Calculated properties

Si2GeSn (P3m1) by revPBE → average DOS within approximately ±0.2 eV of the Fermi level 0.204 states/eV per atom
ZnHgTe₂ (#156) by vdW-DF-cx → E_form -0.18 eV/atom
rock-salt scandium(III) nitride (#225) by AM05 → mean atomic volume 11.2 A^3/atom; vs measured: volume 10.94 Å³/atom (diffraction)
LuScTa2O8 (Cm) by DFT (r2SCAN) → CBM effective mass 1.00 mₑ
ZnNi₃O₄ (#223) by DFT (LDA) → average DOS within approximately ±0.4 eV of the Fermi level 0.392 states/eV per atom
wurtzite cadmium(II) selenide (#186), +1.5% [0001] uniaxial strain by MACE-MPA-0 (machine-learned potential) → strain energy per atom 1.140 meV atom⁻¹, σ (uniaxial, tension positive) 0.810 GPa
V₂TiHfO₈ (#21), at the lattice parameters of HfTiZr₂O₈ by DFT-PBEsol → average nearest-neighbor distance ⟨d_NN⟩ 2.010 angstrom, average V-site bond length (6 nearest neighbors) 2.014 angstrom
Si2P2O (Cmc21), +1% biaxial strain in the (001) plane by TPSS → CBM effective mass 0.47 mₑ